Simulation summary

ordered In0.5Ga0.5Se, free-standing 2D crystal
functional: PBEsol+D3
remark: without LO-TO splitting
highest phonon wavenumber at q = 0 (without LO–TO splitting): 276 cm⁻¹

alpha′-Ag3In [Pm-3m], +0.5% biaxial strain in the (110) plane
functional: PBEsol
remark: without LO-TO splitting
highest phonon wavenumber at q = 0 (without LO–TO splitting): 156 cm⁻¹

ScGaN2 [P3m1]
functional: PET-OMat-S (machine-learned potential)
remark: without LO-TO splitting
highest phonon wavenumber at q = 0 (without LO–TO splitting): 610 cm⁻¹

Al2NP [R3m], +1.2% biaxial strain in the (0001) plane
functional: PET-OMat-S+D3(BJ) (machine-learned potential)
remark: without LO-TO splitting
highest phonon wavenumber at q = 0 (without LO–TO splitting): 644 cm⁻¹

GaNbO4 [Cmmm]
functional: PBEsol
remark: without LO-TO splitting
highest phonon wavenumber at q = 0 (without LO–TO splitting): 797 cm⁻¹

Fe4MnNi2 [R-3m]
functional: PET-OMat-S (machine-learned potential)
remark: without LO-TO splitting
highest phonon wavenumber at q = 0 (without LO–TO splitting): 257 cm⁻¹

NbSi5C6 [No. 156]
functional: GFN1-xTB (tight binding)
remark: without LO-TO splitting
highest phonon wavenumber at q = 0 (without LO–TO splitting): 821 cm⁻¹

ordered ZnSn0.5Si0.5O3 [No. 146]
functional: MACE-MPA-0+D3(BJ) (machine-learned potential)
remark: without LO-TO splitting
highest phonon wavenumber at q = 0 (without LO–TO splitting): 677 cm⁻¹

H2CdSiO4 [Pm]
functional: MACE-MPA-0 (machine-learned potential)
remark: without LO-TO splitting
highest phonon wavenumber at q = 0 (without LO–TO splitting): 2896 cm⁻¹

Ba2H3NS6 [No. 189]
functional: MACE-MPA-0 (machine-learned potential)
remark: without LO-TO splitting
highest phonon wavenumber at q = 0 (without LO–TO splitting): 2589 cm⁻¹

SnZrBa2O6 [No. 123]
functional: SevenNet-0 (machine-learned potential)
remark: without LO-TO splitting
highest phonon wavenumber at q = 0 (without LO–TO splitting): 669 cm⁻¹

ordered Hf0.5Zr0.5SSe [No. 6]
functional: r2SCAN+rVV10
remark: without LO-TO splitting
highest phonon wavenumber at q = 0 (without LO–TO splitting): 310 cm⁻¹

orthorhombic RuB2, -1% uniaxial strain along [001]
functional: MACE-MPA-0 (machine-learned potential)
remark: without LO-TO splitting
highest phonon wavenumber at q = 0 (without LO–TO splitting): 677 cm⁻¹

L12 AgPt3 [No. 221]
functional: LDA
remark: without LO-TO splitting
highest phonon wavenumber at q = 0 (without LO–TO splitting): 213 cm⁻¹

L12 Ni3Ge [Pm-3m], at 6 GPa
functional: AM05
remark: without LO-TO splitting
highest phonon wavenumber at q = 0 (without LO–TO splitting): 351 cm⁻¹

MgC2 [No. 139]
functional: PBE
remark: without LO-TO splitting
highest phonon wavenumber at q = 0 (without LO–TO splitting): 1891 cm⁻¹

wurtzite BN
functional: PBEsol
remark: without LO-TO splitting
highest phonon wavenumber at q = 0 (without LO–TO splitting): 1117 cm⁻¹
measured: BN (hexagonal, P63/mmc): highest zone-centre phonon 1370 cm⁻¹ (Lorentz oscillator parameters from literature infrared data)

HfSrO3 [No. 160], at 10 GPa
functional: SevenNet-l3i5 (machine-learned potential)
remark: without LO-TO splitting
highest phonon wavenumber at q = 0 (without LO–TO splitting): 637 cm⁻¹

γ-TiAl [P4/mmm], +1.2% biaxial strain in the (100) plane
functional: MACE-MPA-0 (machine-learned potential)
remark: without LO-TO splitting
highest phonon wavenumber at q = 0 (without LO–TO splitting): 257 cm⁻¹

ordered Ga0.5Al0.5P [No. 156]
functional: PBEsol
remark: without LO-TO splitting
highest phonon wavenumber at q = 0 (without LO–TO splitting): 436 cm⁻¹

GaTe, free-standing 2D crystal
functional: MACE-MPA-0+D3(BJ) (machine-learned potential)
remark: without LO-TO splitting
highest phonon wavenumber at q = 0 (without LO–TO splitting): 248 cm⁻¹

Mo2W [No. 164], +3.6% biaxial strain in the (0001) plane
functional: AM05
remark: without LO-TO splitting
highest phonon wavenumber at q = 0 (without LO–TO splitting): 216 cm⁻¹

RuSi2 [No. 225], on the lattice of NiSi2
functional: PET-MAD-S 1.6 (machine-learned potential)
remark: without LO-TO splitting
highest phonon wavenumber at q = 0 (without LO–TO splitting): 370 cm⁻¹

Cu2Al3 [P-3m1], +1.6% biaxial strain in the (0001) plane, other dimensions held
functional: PBE
remark: without LO-TO splitting
highest phonon wavenumber at q = 0 (without LO–TO splitting): 333 cm⁻¹